{"compound": "zinc-blende aluminum arsenide", "space_group": "F-43m", "system": "at 1 GPa", "observed": "AlAs (F-43m) at ambient pressure: volume = 22.67 Å³/atom (diffraction)", "method": "GFN1-xTB (tight binding)", "volume [Å³/atom]": 21.4}
{"compound": "HfWAlC", "space_group": "P-6m2", "method": "revPBE", "volume [Å³/atom]": 14.9}